formula	space group	theory	result	measured
RbKMg2F6	Fm-3m, No. 225	vdW-DF2	theoretical E_gap 6.73 eV	-
AuCu3-type YTl3	Pm-3m	r²SCAN	unit-cell parameter a 4.733 Å; theoretical density 10.99 g/cm3; average nearest-neighbor distance ⟨dNN⟩ 3.347 Å	a = 4.678 Å (experimental value quoted from Havinga et al. 1970)